First-principles data

orthorhombic LaAlO3 [Imma, No. 74], at 2 GPa / PBEsol / volume: 11 Å³ per atom; vs measured: LaAlO3 (Pm-3m) at ambient pressure: volume 11.11 Å³/atom (diffraction)
tetragonal AlIn [P4/mmm, No. 123], +3% uniaxial strain along [001] / PBE / volume: 22 Å³ per atom
pyrite-type PtP2 [Pa-3, No. 205] / LDA / volume: 15 Å³ per atom; vs measured: volume 15.40 Å³/atom (diffraction)
orthorhombic W2MoO9 [Cmmm, No. 65], at 2.5 GPa / PET-OMAD-S (machine-learned potential) / volume: 15 Å³ per atom